How well do first-principles methods describe Cu3Sn (Cmcm)?

Shear modulus. Calculations give 48 GPa with r2SCAN meta-GGA. In the lab it is 46.7 GPa (by the pulse-echo method).

Bulk modulus. Calculations give 125 GPa with r2SCAN meta-GGA. In the lab it is 113.8 GPa (by the pulse-echo method).

Young's modulus. Calculations give 127 GPa with r2SCAN meta-GGA. Measurements give 123.2 GPa (by the pulse-echo method).